Simulation summary

compound, space group, system, experiment, method, remark, calculated band-gap energy [eV]
N₂O (nitrous oxide), Pnma, 4 GPa, -, DD-RSH-CAM, -, 10.30
GeHfO₃, Pm3̄m, 12 GPa, -, PBEsol, -, 1.59
HfZrTi2Pd2, P4mm, -, -, PBEsol, -, 0.00
Se₅TeZr₃, R3, -, -, HSE03, -, 0.62
C₁₀H₁₂N₄O₅S, P1, -, -, TASK, -, 3.86
AuBr₄Cl₂CuRb₂, I4/mmm, 0.5 GPa, -, GW (G₀W₀@HSE06), -, 1.19
Al₅NbTi₆, Cmmm, "(010) biaxial strain, ε = +0.8%", -, rMS-RPBEl, -, 0.00
CrMoN₃V, P3m1, keeping the CrVZrN₃ lattice, -, WC, doubtful, 0.00
CH6BF4N3, R3m, at 6 GPa, CH6BF4N3 (R3m) at ambient pressure: optical gap 6.42 eV (UV transmission cut-off edge), HISS, -, 8.13
ZnPbTi4N2, P-6m2, +0.8% biaxial strain in the (0001) plane, -, r2SCAN, -, 0.00
cubic hafnium(IV) nitride, I4̄3d, "ε_[111] = +2.4%, uniaxial", "unstrained Hf3N4 (cubic Th3P4 type, I-43d): band gap 1.8 eV (nearly direct; spectroscopy combined with theory, soft X-ray spectroscopy)", vdW-DF-cx, -, 0.93
chalcopyrite magnesium silicon phosphide, -, -, "band gap 2.03 eV (chalcopyrite, 298 K, pseudodirect, E perpendicular to c, photoconductivity)", AM05, -, 1.28
ordered YAs₀.₁₂₅P₀.₃₇₅Sb₀.₅, I4/mmm, -, -, BEEF-vdW, -, 0.00
BiKSTe, R3m, "R3m site ordering, fraction of unlike pairs = 33%", -, DD-r2SCANH, doubtful: a label or description may not fit the structure that was computed, 2.17
ordered CaAuAs₀.₅Sb₀.₅, P3m1, "(0001) biaxial strain, ε = +3%", -, r2SCAN, -, 0.00
Ba2RuMgN, P4/mmm, -, -, r2SCAN, -, 0.00
RbMgCrF6, P312, -, -, SCAN0, -, 7.79
ClFe₃O₈Pb₄, P4/mmm, 12 GPa, -, r2SCAN, -, 0.00
AlAsSSe₃, P1, -, -, HISS+SOC, -, 2.37
TaNbWMo, F-43m, +1.5% uniaxial strain along [001], -, HSE06, -, 0.00
BiCuSn, R3̄m, 6 GPa, -, LDA, -, 0.00
Zr3As4, I-43d, "-2.4% uniaxial strain along [001], other dimensions held", -, MS-PBEl, -, 0.00
Fe₄Ir, I4/m, -, -, PBEsol+DMFT, -, 0.00
Ti3Pd3Ge2Si, Imm2, -, -, HSE06, -, 1.03
Pt₃RuSi₄Sr₂, P4̄m2, -, -, PBEsol+DMFT, -, 0.00
BiGeSbTe₄, -, "free-standing 2D crystal, +3.6% in-plane biaxial strain", -, HSEsol, -, 0.24
Hf₃S₅Te, P3m1, "+1.5% shear, axes [112̄0] and [0001]", -, HSE06+D3(BJ), -, 0.00
Fe₉PdPt₂, P4/mmm, "ε_[001] = -1.5%, uniaxial", -, PBEsol, -, 0.00
FeGaNV₂, P4/mmm, -, -, PBEsol+SOC, -, 0.00
BaEuCu2Se2F2, P4mm, -, -, PBEsol, -, 0.00
Si₄TiV, F222, "(001) biaxial strain, ε = +3%", -, r2SCAN, -, 0.00
ordered SnTe₀.₂₅S₁.₇₅, P3m1, "(0001) biaxial strain, ε = +3%", -, HSE06+D3(BJ), -, 1.58